r²SCAN gives orthorhombic trizirconium tetranitride a pressure derivative of the highest mode frequency of 5.4 cm-1/GPa, a −∂ln ν/∂ln V for the topmost phonon mode of 1.36, a minimum phonon Gruneisen parameter with a low-frequency cutoff of 50 cm-1 of -1.5 and a K0 of 197 GPa. Experimentally, Zr3N4 (I-43d) has a bulk modulus of 217 GPa (give or take 20, corrected for porosity, by picosecond laser ultrasonics, on a porous, oxygen-bearing polycrystal).

r²SCAN predicts that LaB2O4F (space group #61) has a pressure derivative of the highest mode frequency of 6.5 cm-1/GPa, a −∂ln ν/∂ln V for the topmost phonon mode of 0.34, a minimum phonon Gruneisen parameter with a low-frequency cutoff of 50 cm-1 of -1.6 and a K0 of 82 GPa.

r²SCAN predicts that HfCuSn (space group P63mc) has a pressure derivative of the highest mode frequency of 3.9 cm-1/GPa, a −∂ln ν/∂ln V for the topmost phonon mode of 2.10, a minimum phonon Gruneisen parameter with a low-frequency cutoff of 50 cm-1 of -0.5 and a K0 of 112 GPa.

r²SCAN gives Nb4NiP (space group #124) a pressure derivative of the highest mode frequency of 3.3 cm-1/GPa, a −∂ln ν/∂ln V for the topmost phonon mode of 1.83, a minimum phonon Gruneisen parameter with a low-frequency cutoff of 50 cm-1 of 1.1 and a K0 of 206 GPa.

r²SCAN gives Eu2IrGa3 (space group P63/mmc) a pressure derivative of the highest mode frequency of 3.5 cm-1/GPa, a −∂ln ν/∂ln V for the topmost phonon mode of 1.24, a minimum phonon Gruneisen parameter with a low-frequency cutoff of 50 cm-1 of 0.5 and a K0 of 77 GPa.

r²SCAN gives MnFe15 (space group Pm-3m) a pressure derivative of the highest mode frequency of 3.6 cm-1/GPa, a −∂ln ν/∂ln V for the topmost phonon mode of 1.84, a minimum phonon Gruneisen parameter with a low-frequency cutoff of 50 cm-1 of 0.65 and a K0 of 157 GPa.

r²SCAN predicts that pyrochlore lutetium stannate has a pressure derivative of the highest mode frequency of 5.0 cm-1/GPa, a −∂ln ν/∂ln V for the topmost phonon mode of 1.25, a minimum phonon Gruneisen parameter with a low-frequency cutoff of 50 cm-1 of 0.82 and a K0 of 193 GPa.

r²SCAN predicts that Sr2Hf7O16 (space group #148) has a pressure derivative of the highest mode frequency of 4.9 cm-1/GPa, a −∂ln ν/∂ln V for the topmost phonon mode of 1.23, a minimum phonon Gruneisen parameter with a low-frequency cutoff of 50 cm-1 of 0.9 and a K0 of 198 GPa.

r2SCAN+U predicts that Sr2FeO3F (space group #129) has a pressure derivative of the highest mode frequency of 5.0 cm-1/GPa, a −∂ln ν/∂ln V for the topmost phonon mode of 0.87, a minimum phonon Gruneisen parameter with a low-frequency cutoff of 50 cm-1 of 0.63 and a K0 of 109 GPa.

r²SCAN gives rocksalt scandium monosulphide (space group #225) a pressure derivative of the highest mode frequency of 5.9 cm-1/GPa, a −∂ln ν/∂ln V for the topmost phonon mode of 2.00, a minimum phonon Gruneisen parameter with a low-frequency cutoff of 50 cm-1 of 2.0 and a K0 of 106 GPa.

r²SCAN gives Y4RhAl (space group #216) a pressure derivative of the highest mode frequency of 7.7 cm-1/GPa, a −∂ln ν/∂ln V for the topmost phonon mode of 2.10, a minimum phonon Gruneisen parameter with a low-frequency cutoff of 50 cm-1 of 0.3 and a K0 of 66 GPa.

r²SCAN gives Sr2Mg(BO3)2 (space group #12) a pressure derivative of the highest mode frequency of 5.3 cm-1/GPa, a −∂ln ν/∂ln V for the topmost phonon mode of 0.42, a minimum phonon Gruneisen parameter with a low-frequency cutoff of 50 cm-1 of -0.11 and a K0 of 102 GPa.

r²SCAN predicts that reidite (zirconium(IV) silicate) (space group #88) has a pressure derivative of the highest mode frequency of 4.4 cm-1/GPa, a −∂ln ν/∂ln V for the topmost phonon mode of 1.20, a minimum phonon Gruneisen parameter with a low-frequency cutoff of 50 cm-1 of -0.47 and a K0 of 243 GPa. Experimentally, ZrSiO4 (zircon, I41/amd) has a bulk modulus of 227 GPa (single crystal, 298 K, assumed K' of 6.5; data considered anomalous, high-pressure X-ray diffraction).

r²SCAN predicts that L12 Cu3Ag (space group #221) has a pressure derivative of the highest mode frequency of 3.8 cm-1/GPa, a −∂ln ν/∂ln V for the topmost phonon mode of 2.44, a minimum phonon Gruneisen parameter with a low-frequency cutoff of 50 cm-1 of 2.06 and a K0 of 143 GPa.

r²SCAN gives defect chalcopyrite cobalt thiogallate a pressure derivative of the highest mode frequency of 8.2 cm-1/GPa, a −∂ln ν/∂ln V for the topmost phonon mode of 1.16, a minimum phonon Gruneisen parameter with a low-frequency cutoff of 50 cm-1 of -0.1 and a K0 of 51 GPa.

r²SCAN predicts that lacunar spinel AlV4S8 (space group #216) has a pressure derivative of the highest mode frequency of 3.9 cm-1/GPa, a −∂ln ν/∂ln V for the topmost phonon mode of 0.70, a minimum phonon Gruneisen parameter with a low-frequency cutoff of 50 cm-1 of 0.7 and a K0 of 82 GPa.